PBE run on G-phase Ti6Ni16Ge7 finished: formation energy = -0.49 eV/atom
LDA run on Sc2Mn2N3Cl3 [P-6m2] (remark: doubtful: it includes the strain energy of another functional's geometry) finished: formation energy = -1.18 eV/atom
PBEsol run on ordered In0.5Ga0.5Sb [P3m1] finished: formation energy = -0.06 eV/atom
vdW-DF-cx run on titanium niobium nitride Ti2NbN3 [Immm] finished: formation energy = -1.96 eV/atom
LDA run on zirconium platinum sulfide ZrPtS4 [P2/m] (remark: doubtful: it includes the strain energy of another functional's geometry) finished: formation energy = -1.11 eV/atom
r2SCAN run on HfWN2 [P-6m2] (remark: doubtful: it includes the strain energy of another functional's geometry) finished: formation energy = -0.91 eV/atom
MACE-MPA-0 (machine-learned potential) run on Zn5S3SeTe [Imm2] finished: formation energy = -0.69 eV/atom
PBEsol run on Mg4Zn4S5Se3 [R3m] finished: formation energy = -1.02 eV/atom
PBE run on hafnium zirconium titanium oxide HfZrTi2O8 [I-4] finished: formation energy = -3.25 eV/atom
PBEsol run on yttrium gold antimonide YAuSb2 [P4/nmm] finished: formation energy = -0.70 eV/atom
LDA run on titanium niobium nitride TiNb7N8 [P2/m] finished: formation energy = -1.75 eV/atom
PBEsol run on CdZnSi2S6 [R3] finished: formation energy = -0.59 eV/atom
PBE run on FePt [Pm-3m] (remark: not the ground state; doubtful: it includes the strain energy of another functional's geometry) finished: formation energy = -0.03 eV/atom [experiment: FePt (P4/mmm): formation enthalpy = -45.9 kJ/mol, or -0.238 eV per atom (give or take 0.02)]
MACE-MPA-0 (machine-learned potential) run on Ge2InSbTe5 [R3m] (remark: doubtful: it includes the strain energy of another functional's geometry) finished: formation energy = -0.16 eV/atom
SCAN run on MnFe2Co intermetallic [Pmmm] (remark: doubtful: it includes the strain energy of another functional's geometry) finished: formation energy = 0.00 eV/atom
LAK run on Rb3Ag3Bi2 intermetallic [P-6m2] (remark: doubtful: it includes the strain energy of another functional's geometry) finished: formation energy = -0.02 eV/atom